Calculated properties

| Crystal | Symmetry | Case | Method | Remark | Computed VBM–CBM gap [eV] | experimental value |
|---|---|---|---|---|---|---|
| tetragonal Ni₅Pt₄ | I4/mmm, tetragonal | - | DFT (r2SCAN) | - | 0.0 | - |
| monoclinic Ti₃Co₂Ge₄ | C2/m, monoclinic | - | DFT-PBEsol | - | 0.0 | - |
| hexagonal V₃Ag₂S₆Te | P6̄2m, hexagonal | - | DFT-PBEsol | - | 0.0 | - |
| trigonal LaLi₃As₂ | P3̄m1, trigonal | (101̄0) surface, film thickness 11.2 Å | r2SCAN+D3(BJ) | - | 0.6 | - |
| TiV2C2 | Immm | (010) surface, 8.0 Å film | HISS | - | 0.0 | - |
| orthorhombic CaBa₅ | Amm2, orthorhombic | (010) surface, film thickness 8.5 Å | BEEF-vdW | - | 0.0 | - |
| Rh5Ge2Si | Pbam | (100) surface, 8.1 Å film | HISS | - | 0.0 | - |
| orthorhombic WCs₂OBr₂Cl₃ | Fmm2, orthorhombic | - | AM05 | - | 0.0 | - |
| triclinic Ga₂Ni₃Ba | P1̄, triclinic | - | hybrid DFT (HSE06) | - | 0.0 | - |
| Ca3V2O8 | C2/m | - | hybrid DFT (HSE06) | - | 5.1 | Ca3V2O8 (R3c): optical gap 3.55 eV (powder, UV-vis diffuse reflectance onset) |
| trigonal RuCrMo₂N₄ | P3̄m1, trigonal | - | hybrid DFT (HSE06) | - | 0.0 | - |
| tetragonal MnTl₂SiSe₄ | I4̄2m, tetragonal | (100) surface, film thickness 11.9 Å | hybrid DFT (HSE06) | not the ground state | 1.1 | - |
| trigonal Ni₂Co₃Ir | P3m1, trigonal | (112̄0) surface, film thickness 6.4 Å | HISS | - | 0.0 | - |
| hexagonal ZnPt₂Sc | P6₃/mmc, hexagonal | - | DFT (r2SCAN) | - | 0.0 | - |
| GaAl3BAs5 | Imm2 | (010) surface, 7.7 Å film | HSEsol | - | 1.1 | - |
| tetragonal Zn₂ZrSb | I4̄m2, tetragonal | (100) surface, film thickness 6.0 Å | DFT (r2SCAN) | - | 0.0 | - |